DFT results

| Compound | Space group | System | lab value | Theory | Result |
|---|---|---|---|---|---|
| LiZrGe | P4/nmm | (001) surface | - | DFT (r2SCAN) | work function 1.99 eV |
| Ti3Ni4Ga2 | P-3m1 | (01-11) surface, no spin | - | DFT (r2SCAN) | surface energy 2.15 J/m² |
| calcium chromium fluoride CaCrF6 | R-3 | - | - | r²SCAN+U | energy of formation -3.27 eV per atom |
| ordered Mg0.4Hg0.6Se | I-4m2 | - | - | r²SCAN+rVV10 | volume 27.7 Å³ per atom |
| Y15Ag16ScSe32 | P1 | (1-11) surface | - | DFT (r2SCAN) | surface energy 0.56 J/m² |
| barium lead telluride BaPb3Te4 | Cmmm | - | - | r²SCAN+rVV10 | volume 36.5 Å³ per atom |
| pyrite-type RuTe2 | - | - | volume = 21.75 Å³/atom (diffraction) | r²SCAN+rVV10 | volume 22.0 Å³ per atom |
| FeCo2 intermetallic | I4/mmm | - | - | DFT (r2SCAN) | calculated band gap 0.00 eV |